First-principles data

1. monoclinic NaBO₂ (P2₁/c): DFT (PBEsol) volume 13.1 Å³ per atom [experiment: NaBO2 (R-3c): volume 11.08 Å³/atom (diffraction)]
2. CoAl3 (R-3m): PET-OMat-S (machine-learned potential) lowest optical phonon at the zone centre (negative if imaginary) 116.0 cm⁻¹
3. Sn2SSe3 (P3m1), neutral Se-on-Sn antisite (next to 6 Se), 24-atom cell: PBE+D3(BJ) mean outward shift of the defect site's first shell of neighbours -0.033 Å, largest shift of a host atom 0.038 Å
4. tiemannite (HgSe), (110) facet, 8.7 Å film: DFT (r2SCAN) ionization potential 5.54 eV [experiment: HgSe (F-43m): ionisation energy 5.8 eV (photoelectric threshold)]